Calculated properties

compound	symmetry	system	theory	remark	ionization potential [eV]	experiment
chalcopyrite CuGaSe<sub>2</sub> (110) surface	I-42d	9.9 Å film	GGA-PBE	-	5.1	-
HfGeO<sub>4</sub> (100) surface	Cmmm	6.6 Å film	GGA-PBE	-	8.0	-
GaInO<sub>3</sub> (11-20) surface	R3c	10.5 Å film	r²SCAN	-	7.2	-
rutile TiO2	P42/mnm	(100) surface, 6.9 Å film	LDA	-	8.1	TiO2 (P42/mnm): ionisation energy = 7.36 eV (single crystal, (001) face, photoelectron spectroscopy)
open-framework Si (Si24)	-	(001) surface plane, 19.1 Å film, hydrogen-capped	AM05	-	4.3	-
BeGeAs<sub>2</sub> (11-20) surface	R3m	9.7 Å film	GGA-PBEsol	-	5.1	-
Al5P2As3	R3m	(11-20) surface, 6.0 Å film	vdW-DF2	-	5.4	-
α-cristobalite SiO<sub>2</sub> (001) surface	-	6.9 Å film	HSE06@PBE	-	9.3	SiO2 (amorphous): ionisation energy = 9.4 eV
tellurobismuthite (Bi<sub>2</sub>Te<sub>3</sub>)	-	2D sheet, 1 layer	HSE06@PBE	-	5.6	Bi2Te3 (R-3m): ionisation energy = 5.3 eV (photoemission threshold)
PbFCl-type SrFBr (100) surface	-	4.2 Å film	r²SCAN	-	7.4	-
Sn<sub>2</sub>SiGe<sub>3</sub> (11-20) surface	P3m1	4.2 Å film, hydrogen-capped	GGA-PBEsol	-	4.9	-
SnBiSbTe4	R3m	sheet, 1 layer	LDA	-	5.3	-
Ruddlesden-Popper Sr2TiO4	I4/mmm	(001) surface, 6.3 Å film	GGA-PBEsol	-	4.1	-
hexagonal ZnTe (10-10) surface	P6<sub>3</sub>mc	3.7 Å film	PBE0@PBE	-	6.2	ZnTe (F-43m): ionisation energy = 5.79 eV
ordered Mg<sub>0.5</sub>Zn<sub>0.5</sub>O (110) surface	P4/mmm	12.7 Å film	r2SCAN+D4	-	4.6	-
ordered Hg<sub>0.5</sub>Zn<sub>0.5</sub>Te (11-20) surface	R3m	8.9 Å film	GGA-PBEsol	-	5.1	-
GaAlBi2	P3m1	(11-20) surface, 4.5 Å film	RPBE	-	4.6	-
RbAuI<sub>3</sub> (100) surface	C2/m	17.6 Å film	GGA-PBEsol	-	4.9	-
InAl2P2As	P3m1	(11-20) surface, 10.0 Å film	PBEsol+D3	-	5.4	-
WMoSe4	C2/m	sheet, 1 layer	HSE06@PBE	-	5.3	-
InAlO3	R3c	(11-20) surface, 10.4 Å film	GGA-PBE	-	6.6	-
ordered Sc<sub>0.5</sub>Al<sub>0.5</sub>N (10-10) surface	R-3m	3.5 Å film	GGA-PBEsol	-	4.4	-
MoSTe	R3m	2D sheet, 2 layers	PBE+D3(BJ)	doubtful	3.4	-
MgGeN2	P3m1	(11-20) surface, 6.5 Å film	GGA-PBE	-	5.1	-
MoSSe	Pnma	sheet, 3 layers	r2SCAN+D3(BJ)-ATM	-	5.4	-
ordered PbS<sub>0.5</sub>Se<sub>0.5</sub> (11-20) surface	R-3m	4.3 Å film	GGA-PBEsol	-	4.8	-
Hg2ZnSeTe2	I-4m2	(100) surface, 6.7 Å film	LDA	-	5.3	-
CuPt-ordered InGaAs2	R3m	(11-20) surface, 4.2 Å film	GGA-PBEsol	-	5.2	-
K3Na2Cl5	Immm	(010) surface, 9.1 Å film	GGA-PBEsol	-	6.3	-
InSe	R3m	2D sheet, 1 layer	LDA	-	6.1	-
AlN (10-10) surface	-	10.8 Å film	rSCAN	-	5.9	AlN (P63mc): ionisation energy = 9.5 eV (air-exposed epitaxial film, unchanged after sputter and anneal, synchrotron ARUPS)
ZrO2	-	(001) film, about 14 Å thick, with Se for the outermost O	LDA	-	6.4	-